Formula & Symmetry & Case & Method & Band gap by G0W0 from r2SCAN [eV] & Least direct gap within one spin by G0W0 from r2SCAN [eV] & Splitting of the conduction edge between the spins by G0W0 from r2SCAN [eV] & Splitting of the valence edge between the spins by G0W0 from r2SCAN [eV] & expt. \\
\hline
orthorhombic CrNbO$_{4}$ (chromium orthoniobate) & Cmmm & start: r²SCAN & G0W0@r2SCAN & 1.46 & 1.49 & 0.00 & 0.00 & CrNbO4 (alloy, P42/mnm): band gap 2.39 eV (UV-vis diffuse reflectance) \\
tetragonal ZnMn$_{4}$O$_{5}$ & I-4 & start: r²SCAN & G0W0@r2SCAN & 1.38 & 1.44 & 0.00 & 0.00 & - \\